First-principles data

At the PBE level, CoFe₂Ni (space group Imm2, No. 44) shows a net moment of 1.81 μB/atom.
According to PBEsol, NiAs-type FeS (space group P6₃/mmc, No. 194) (fixed FeSe cell) has a net moment of 1.52 μB/atom.
At the MS2 level, CuAl2-type CrSb₂ (space group I4/mcm, No. 140) (opposite spins on successive (110) layers) shows a net moment of 0.00 μB/atom. As measured, CrSb2 (I4/mcm) has a saturation moment per atom of 0.4 μB (saturation moment).
According to TPSS, ordered W₀.₅Mo₀.₅Co₃ (space group P4/mmm, No. 123) has a net moment of 0.23 μB/atom.
According to HSE03, Ba2PbOsO6 (space group Fm-3m) (at 3 GPa) has a net moment of 0.21 μB/atom.
At the LDA level, an ultrathin sheet of MgMnSSe (remark: not the ground state) shows a net moment of 1.25 μB/atom.
According to HSE06, Li₂Mn₃NiO₈ (space group R3̄m, No. 166) (-0.5% biaxial strain parallel to (0001)) (remark: not the ground state) has a net moment of 0.79 μB/atom. Measurements on unstrained LiNi0.5Mn1.5O4 (cation-ordered cubic spinel, P4332) find a saturation moment per atom of 0.4571 μB (powder, 2 K, VSM magnetization isotherm).
According to r2SCAN, CrSe2 (space group P-3m1) has a net moment of 0.77 μB/atom.